First-principles data

Au3In4 (space group #139) / DFT-LDA / energy of formation: -0.10 eV per atom
rhombohedral barium metatitanate / PET-OMat-S (machine-learned potential) / volume: 13.6 Å³ per atom [observed: volume 12.84 Å³/atom (diffraction)]
argentic fluoride, two-dimensional crystal / rVV10 / density of states within about 0.4 eV of the Fermi level: 0.643 states/eV per atom
aluminium nitride / PET-MAD-S 1.6 (machine-learned potential) / lowest optical phonon at the zone centre (negative if imaginary): 249.1 cm⁻¹
Pd4B3 (space group #15) / DFT (PBEsol) / density of states within about 0.4 eV of the Fermi level: 0.320 states/eV per atom
Hf2SSe2Te, sheet / optB86b-vdW (remark: doubtful) / work function: 5.16 eV
HfGeSi2O8 (space group I-4m2), -1% biaxial strain in the (110) plane / DFT (PBEsol) / hole mass (harmonic mean over directions): 2.039 m_e / energy relative to the unstrained cell: 2.276 meV/atom / mean in-plane stress, positive in tension: -3.397 GPa
BaCaTi2O6 (space group #99) / rigid-ion Morse (force field) (remark: doubtful: it relaxed to a cell whose proportions differ from the given one's by over 8%) / shear modulus (Hill average): 90.98 GPa / Young's modulus (Hill average): 231.2 GPa / elastic constant C11: 247.6 GPa / elastic constant C12: 137.1 GPa / elastic constant C13: 125.3 GPa / elastic constant C33: 243.7 GPa